Calculated properties

| formula | symmetry | system | method | remark | result | observed |
|---|---|---|---|---|---|---|
| ZrSiO4 | I41/amd | temperature: 300 | Boltzmann equation in r2SCAN | - | r2SCAN BTE lattice thermal conductivity at room temperature, averaged over x, y and z 21.54 W/m-K; smallest principal value of the lattice thermal conductivity tensor at room temperature from the Boltzmann transport equation with r²SCAN 20.22 W/m-K; ratio of largest to smallest principal lattice thermal conductivity at room temperature from the phonon Boltzmann equation at the r²SCAN level 1.20; mean relative phonon linewidth at room temperature (BTE, r2SCAN) 0.90 %; r2SCAN BTE coherent share of κ_lat at room temperature 2.00 % | thermal conductivity = 5.02 W/(m K) (zircon, ceramic, 298 K) |
| Ba3MgNb2O9 | P-3m1 | - | DFT (r2SCAN) | - | mean atomic volume 14 Å³/atom | volume = 13.64 Å³/atom (diffraction) |
| beta-MnS | - | - | r2SCAN, at 300 K with vibrations | - | mean atomic volume at room temperature (r²SCAN, lattice vibrations included) 21.36 Å³/atom | volume = 21.95 Å³/atom (diffraction) |
| Sc4TiO8 | Amm2 | - | DFT (r2SCAN) | - | bulk modulus K 159 GPa | - |
| AlPt₂O₆ | P4₂/mnm, no. 136 | - | DFT (r2SCAN) | the magnetic order is undecided | magnetic moment 0.1 Bohr magnetons per atom | - |
| (021) LiAlC₂N₄ surface | Pbcn, no. 60 | - | DFT (r2SCAN) | - | surface energy 0.6 J/m^2 | - |
| (310) SnW₃Ta₄ surface | Im3̄m, no. 229 | - | r2SCAN+rVV10 | - | surface energy 3.2 J/m^2 | - |
| KN₃H | P1, no. 1 | - | hybrid DFT (HSE06) | without LO-TO splitting | highest optical phonon frequency at Γ 3577 cm^-1 | - |
| CaBeAlCN | P3m1 | - | DFT (r2SCAN) | - | ΔHf -0.7 eV per atom | - |
| hexagonal ReB2 | P63/mmc | - | DFT (r2SCAN) | - | mean atomic volume 9 Å³/atom | volume = 9.08 Å³/atom (diffraction) |
| rhombohedral perovskite AlBiO₃ | - | - | DFT (r2SCAN) | - | static εr 52 | static permittivity = 94.2 (rhombohedral, ceramic, 298 K) |
| Pt₂NiSe₃ | P4₂/mbc, no. 135 | temperature: 300 | DFT (r2SCAN) | - | four-phonon (4ph) share of scattering among the phonons responsible for heat transport at room temperature from the Peierls–Boltzmann equation in r2SCAN 8.7 %; MFP below which phonons contribute 50% of κ_lat at room temperature (r²SCAN, BTE) 109.4 nm | - |
| Cd₃Te₂S | Cmc2₁, no. 36 | - | G0W0@r2SCAN (with r2SCAN's spin-orbit coupling added) | - | theoretical direct QP gap (G₀W₀+SOC) 1.74 eV; theoretical offset of the smallest direct gap above the band gap in G0W0 with SOC 0.00 eV | - |
| MgLa₂Si₂S₂ | R3̄m, no. 166 | - | DFT (PBEsol) | - | magnetic moment 0.0 Bohr magnetons per atom | - |
| AlZn₂Rh₃ | Cmmm, no. 65 | - | DFT (r2SCAN) | - | 300 K resistivity of 8-nm-wide square nanowires from r2SCAN, corrected for spin-orbit interaction where applicable 13.9 μΩ cm; r2SCAN Drude scattering time τ of electrons at room temperature, including any SOC correction 30.2 fs; phonon contribution to the electrical resistivity at 77 K (Ziman formula) 0.67 μΩ cm; ħω_p (r2SCAN, incl. any SOC correction) 6.04 eV; phonon-limited TCR at room temperature (r2SCAN, including any SOC correction) 0.366 % per K; ρ_max/ρ_min over directions (r2SCAN, SOC-corrected where applicable) 1.27 | - |
| (112) W₄Ta₅B₂ surface | Pmmn, no. 59 | - | DFT (r2SCAN) | - | surface energy 3.3 J/m^2 | - |
| PbTaO3F | P21/c | - | DFT (r2SCAN) | - | theoretical band gap 3.8 eV | - |
| Ca2Th2N3 | R-3m | spin-orbit: if heavy | the Boltzmann equation for a metal (r2SCAN, scaled by Ziman's formula, with PBEsol's spin-orbit correction) | - | r2SCAN Ziman electron-phonon resistivity at 77 K, SOC-corrected where applicable 4.15 μΩ cm | - |
| SnCs₂I₂Cl₄ | I4/mmm, no. 139 | - | HSEsol | - | theoretical band gap 2.4 eV | - |
| SnCoSc | P6̄2m, no. 189 | double counting: fixed, bands: r2scan, kelvin: 600 | r2SCAN+DMFT at 600 K with a fixed double counting | with mostly assumed scattering | paramagnetic-state electron thermal conductivity at 600 K from dynamical mean-field theory 18.0 W/m-K | - |
| TiV2O6 | Pmn21 | - | r2SCAN+U | - | FM stabilisation energy against the most favourable competing order 7 meV per magnetic atom | - |
| AlCuSi₂P₄ | Pc, no. 7 | - | hybrid DFT (HSE06) | - | ΔHf -0.4 eV per atom | - |
| CdMg₂B₂ | R3̄m, no. 166 | - | r2SCAN+rVV10 | - | ΔHf -0.1 eV per atom | - |
| (112̄0) Li₂CN₂ surface | R3̄, no. 148 | - | DFT (r2SCAN) | - | surface energy 0.4 J/m^2 | - |